TlSb4F13 (I-4): theory against experiment

Volume: calculated: r2SCAN+rVV10 15.91 Å³/atom; GGA-PBE 18.16 Å³/atom; r²SCAN 16.66 Å³/atom | measured: 16.99 Å³/atom (295 K, diffraction)